Computed values

According to HSE06, ZnSnSb2 (I-42d) (+1.5% biaxial strain in the (110) plane) has a calculated minimum direct band gap of 0.276 eV, a strain energy E_s of 4.687 meV atom⁻¹ and an average in-plane stress (tensile positive) of 1.667 GPa. In experiments on unstrained ZnSnSb2 (I-42d), the band gap is 0.4 eV.
According to GGA-PBEsol, ScGa2AlN4 (No. 111) (-1.6% isotropic strain within the (100) plane) has a strain energy E_s of 4.175 meV atom⁻¹ and an average in-plane stress (tensile positive) of -3.383 GPa.
According to LAK, Zr8CoNi3 (No. 89) has a calculated E_g of 0.00 eV.
According to LDA, Ti2CrN (No. 166) has a magnetic moment per atom of 0.12 μ_B/atom.
According to MACE-MPA-0 (machine-learned potential), MgCd2Zn3O6 (No. 156) (remark: without LO-TO splitting) has an ω_max(Γ) of 550 cm⁻¹.
According to HSE06, RbCeS2 (No. 166) (uniaxial strain ∥ [1-100]: +1.2%) has a largest local magnetic moment (spin contribution) of 0.985 Bohr magnetons, a strain energy E_s of 0.780 meV atom⁻¹ and a tension-positive uniaxial stress of 0.806 GPa.
At the HSE06 level, PtCd3 (No. 123) shows an average DOS within approximately ±0.2 eV of the Fermi level of 0.264 states/eV per atom.
At the LDA level, SnSe2 (tin diselenide) (No. 166) (P = 6 GPa) shows a mean atomic volume of 22.1 Å³/atom. Experiment gives SnSe2 (P-3m1) at ambient pressure a volume of 25.73 Å³/atom (diffraction).
At the r²SCAN level, TaMn (No. 221) shows an average DOS within approximately ±0.2 eV of the Fermi level of 0.219 states/eV per atom and a ⟨v_F⟩ of 7.182 10⁵ m/s.
At the LDA level, NiCoS2 (P-4m2) (remark: not the ground state) shows a calculated E_g of 0.00 eV.
According to r²SCAN, SiSnO4 (No. 14) has a ρ_calc of 5.977 g cm⁻³, an average nearest-neighbour interatomic distance of 1.816 Å, a lattice parameter a of 5.264 Å, a b of 4.535 Å, a lattice constant c of 5.279 Å and a conventional unit-cell parameter β of 111.7 degrees.
At the MS2 level, MoRu2Co (No. 123) shows an average DOS within approximately ±0.2 eV of the Fermi level of 0.785 states/eV per atom and a ⟨v_F⟩ of 4.180 10⁵ m/s.
At the r²SCAN level, VMo2CrO6 (No. 146) (P = 8 GPa) shows a mean atomic volume of 9.5 Å³/atom.
At the r2SCAN+D4 level, La2Br4ICl (No. 38) (P = 4 GPa) shows a mean atomic volume of 28.3 Å³/atom.
At the GGA-PBEsol level, VZnGa2 (No. 123) shows a stiffness matrix element C12 of 97.32 GPa, a stiffness matrix element C13 of 101.2 GPa, a stiffness matrix element C33 of 187.9 GPa, a stiffness matrix element C44 of 69.23 GPa, a largest local magnetic moment (spin contribution) of 0.521 Bohr magnetons and a free-carrier plasma energy averaged over all directions of 4.730 eV.
According to LDA, HfS (hafnium monosulfide) (No. 109) (-3% isotropic strain within the (001) plane) has a mean atomic volume of 15.7 Å³/atom.
At the LDA level, PdSn2 (No. 225) shows a bulk modulus K of 101 GPa.
According to LDA, Sb4TeSe5 (No. 8) has a bulk modulus K of 44 GPa.
According to evGW0@r2SCAN, CaAg2SnSe4 (No. 82) has a calculated minimum direct band gap of 1.628 eV.
At the DD-RSH-CAM level, LiCuGa2Se2S2 (No. 5) (+1.2% isotropic strain within the (010) plane) shows a calculated minimum direct band gap of 3.099 eV.
According to HSE06, FeSbAs (No. 31) has a calculated E_g of 1.06 eV.
According to GGA-PBEsol, Cs2Sr2BiAs (No. 99) (remark: doubtful) has a reciprocal of the direction-averaged inverse hole effective mass of 0.784 m0.
At the HSE06 level, TaNi2Si2 (No. 139) shows a mean atomic volume of 12.6 Å³/atom.
At the r2SCAN+SOC level, VNbP2 (No. 164) shows an average DOS within approximately ±0.2 eV of the Fermi level of 0.540 states/eV per atom and a ⟨v_F⟩ of 2.646 10⁵ m/s.